First-principles data

r2SCAN meta-GGA gives substitutional Bi on the Ge site in CaPd2Ge2 in #139 (ε_biaxial = -1.5%, strain plane (001) in the ordered-cell basis, doping level 1/10) a density of states N(E) averaged over approximately EF ± 0.4 eV of 0.481 states/eV per atom.
DFT (PBE) predicts that the (11-20) face of In3PAs2 in #156 (6.4-Å-thick slab) has a calculated band-gap energy of 0.51 eV. In the lab, bulk In3PAs2 (alloy, F-43m) shows a band gap of 0.7 eV (0 K, transmission edge and photoluminescence).
DFT (PBE) predicts that In2GaAsSb2 in #156 has a lattice parameter a of 4.480 Å, a c lattice constant of 10.98 Å, a ρ of 5.376 g cm⁻³, an average distance from each atom to its closest neighbor of 2.675 Å and a minimum atomic pair distance r_min of 2.502 Å.
DFT (PBEsol) gives the (10-10) face of RhPt in #166 (5.5-Å-thick slab) an average distance from each atom to its closest neighbor of 2.612 Å, a film thickness (nucleus to nucleus) of 4.539 Å and a minimum atomic pair distance r_min of 2.581 Å.